Calculated properties

| formula | space group | system | theory | remark | result | measured |
|---|---|---|---|---|---|---|
| Cs2LiRhF6 | Fm-3m, no. 225 | - | PET-MAD-S 1.6 (machine-learned potential) | - | min. optical phonon freq. at Γ (imag. as negative) -77.68 cm^-1 | - |
| MoTlO4 | Cmmm, no. 65 | - | DFT-PBEsol | - | bulk modulus B 135 GPa | - |
| HgBe3S3Se | Pmm2, no. 25 | - | DFT-r2SCAN | - | harmonic mean of the directional hole effective masses 0.496 m_e; Hill shear modulus 43.01 GPa; aggregate Young's modulus Y (VRH) 109.9 GPa; Poisson's ratio (Hill) 0.277; longitudinal sound velocity vl (polycrystalline) 5.424 km/s | - |
| HfPtGe | P-62m, no. 189 | - | DFT-r2SCAN | - | average volume per atom 16.9 Å3/atom | - |
| Bi2GeO5 | Cmc21 | -1% biaxial strain in the (100) plane | DFT-r2SCAN | - | longest O bond length in the first coordination shell 2.790 Å; strain perpendicular to the (100) plane 0.758 % | - |
| UNi2Ge2 | I4/mmm, no. 139 | - | PBEsol+SOC | - | DOS within ~0.4 eV of EF 1.502 states/eV per atom; largest single-site spin moment (m_max) 1.484 Bohr magnetons; max. abs. orbital moment on a single atom 2.358 Bohr magnetons | - |
| BiInO3 (bismuth indate) | Pnma, no. 62 | - | DFT-r2SCAN | - | average volume per atom 13.8 Å3/atom | volume 13.99 Å³/atom (diffraction) |
| Mo5Ru3Ni2 | Cm | at 2.5 GPa | DFT-r2SCAN | - | a 9.967 Å; b-axis lattice constant 2.695 Å; lattice constant c 10.34 Å; D_calc 10.78 g/cm^3; average nearest-neighbour interatomic distance 2.581 Å; shortest Ni–X distance (X in the first shell) 2.516 Å | - |
| Pb2Cd3SnSe6 | P3m1 | - | M11 | - | strong-absorption onset (α = 10 μm⁻¹) 5.016 eV; R at 589 nm 23.57 %; index of refraction n for 589 nm light 2.887; k at 589 nm 0.000; index of refraction n for 193 nm light 4.076; k at 193 nm 2.404 | - |
| SrY2S3 | P-3m1, no. 164 | P3m1 ordering, 33% unlike pairs | DFT-HSE06 | doubtful: a label or description may not fit the structure that was computed | DOS within ~0.4 eV of EF 0.291 states/eV per atom | - |
| Zr2Ti2Fe2As3 | Amm2, no. 38 | - | r2SCAN+rVV10 | - | theoretical VBM–CBM gap 0.00 eV | - |
| PtCo3Al4 | P4/mmm, no. 123 | - | SCAN | - | DOS within ~0.2 eV of EF 0.291 states/eV per atom | - |
| Au2AgSb | P4/mmm, no. 123 | - | DFT-r2SCAN | - | D_calc 11.91 g/cm^3; average nearest-neighbour interatomic distance 2.746 Å; a 3.978 Å; lattice constant c 5.492 Å; ⟨dNN⟩ (Ag site, 6-fold coordination) 2.791 Å | - |
| GeTiO4 | C2, no. 5 | - | DFT-PBEsol | - | D_calc 2.478 g/cm^3; a 5.760 Å; b-axis lattice constant 9.614 Å; lattice constant c 8.933 Å; ⟨dNN⟩ (Ti site, 4-fold coordination) 1.804 Å | - |
| NbCo2Sb | Fm-3m | - | DFT-r2SCAN | - | E_form 0.04 eV atom⁻¹ | - |
| Ba8LaYN10 | P4, no. 75 | - | DFT-r2SCAN | - | theoretical VBM–CBM gap 0.00 eV | - |
| CrO2 (chromium dioxide) | R3m, no. 160 | - | rev-vdW-DF2 | - | bulk modulus B 101 GPa | CrO2 (P42/mnm): bulk modulus 235 GPa (powder, high-pressure X-ray diffraction) |
| Pt2Ni2AgRu3 | I4mm, no. 107 | - | DFT-HSE06 | - | DOS within ~0.2 eV of EF 0.905 states/eV per atom | - |
| CaOsCoC2 | I-4m2, no. 119 | - | DFT-HSE06 | - | theoretical VBM–CBM gap 0.00 eV | - |
| C20H8I2Mn2O8S2 | P-1 | - | DFT-HSE06 | - | theoretical VBM–CBM gap 2.94 eV | - |
| C7H8Se | P21, no. 4 | under 2 GPa | rVV10 | - | min. optical phonon freq. at Γ (imag. as negative) 47.03 cm^-1 | - |
| Ag (silver) | - | +1.5% isotropic strain within the (110) plane | SCC-DFTB (tight binding) | - | DOS within ~0.2 eV of EF 0.339 states/eV per atom; average vF 11.66 10⁵ m/s; E_strained − E_unstrained 2.805 meV atom⁻¹; mean biaxial stress (tension positive) 1.630 GPa | - |
| NbGa12 | Im-3 | - | PET-OMat-S (machine-learned potential) | - | E_form -0.05 eV atom⁻¹ | - |
| CBrAs | R3m, no. 160 | -0.5% isotropic strain within the (0001) plane | HSE06+D3 | - | a 6.950 Å; lattice constant c 7.197 Å; D_calc 2.761 g/cm^3; average nearest-neighbour interatomic distance 1.698 Å; shortest As–X distance (X in the first shell) 1.656 Å; longest As bond length in the first coordination shell 1.656 Å | - |